First-principles data

DFT (PBEsol) run on TiCsICl2 (space group P4/mmm), uniaxial strain ∥ [100]: -1.5% finished: V/N = 29.1 Å³/atom
DFT (PBE) run on skutterudite Ru4LaP12, -0.5% isotropic strain within the (001) plane finished: strain-induced change in total energy = 0.806 meV/atom, mean biaxial stress (tension positive) = -1.645 GPa
PW91 run on MoP (space group P-6m2) finished: average DOS within approximately ±0.2 eV of the Fermi level = 0.385 states/eV per atom, Fermi-surface average of v_F = 6.271 10⁵ m/s
PBEsol+D3(BJ)-ATM run on delafossite ScCuO2 (space group R-3m) finished: average electron effective mass = 0.62 m_e
DFT (PBEsol) run on Au5Cu3Sn8 (space group P2/m) finished: formation energy = -0.17 eV per atom
hybrid DFT (HSE06) run on TiCl4 (space group P2/c), on the lattice of HfCl4 finished: theoretical direct gap E_g,dir = 3.790 eV
DFT (PBE) run on FeNdSi (space group P4/nmm), -4.5% isotropic strain within the (001) plane (remark: doubtful) finished: total magnetic moment per atom = 0.94 Bohr magnetons per atom [experiment: unstrained FeNdSi (PbFCl type, P4/nmm): saturation moment per atom 0.467 μB]
PW91 run on AlGaAsSb (space group Pmm2), -3% isotropic strain within the (001) plane (remark: doubtful: the gap is so narrow that the bands may be crossed or inverted) finished: theoretical direct gap E_g,dir = 0.222 eV
DFT (PBE) run on K3Cl2I (space group P-6m2), at 2 gigapascals finished: theoretical electronic band gap = 3.62 eV
DFT (PBEsol) run on trigonal lithium hexafluorozirconate, +0.5% isotropic strain within the (0001) plane finished: V/N = 11.1 Å³/atom [experiment: unstrained Li2ZrF6 (P-31m): volume 11.09 Å³/atom (diffraction)]
MS2 run on W2TaMo (space group P4/mmm) finished: formation energy = -0.07 eV per atom
SevenNet-0 (machine-learned potential) run on ordered Zr0.25Hf0.75O2 (space group P2/m) finished: bulk modulus B_0 = 192 GPa
DFT (PBE) run on CdMnSe2 (space group P3m1), on the lattice of CdZnSe2 finished: max. atomic spin moment m_s = 4.277 μB
DFT (PBEsol) run on CsCl-type MoTa (remark: without LO-TO splitting) finished: highest phonon wavenumber at q = 0 (without LO–TO splitting) = 229 cm^-1
DFT (r2SCAN) run on HfVCN (space group I-4m2), in the TiHfCN lattice finished: average nearest-neighbour interatomic distance = 2.157 Å, ⟨d_NN⟩ (V site, 6-fold coordination) = 2.230 Å
PBE0@PBE run on rubidium hexafluoroplatinate(IV) (Rb2PtF6) (space group P-3m1), +1.5% shear, axes [11-20] and [1-100] finished: theoretical direct gap E_g,dir = 5.507 eV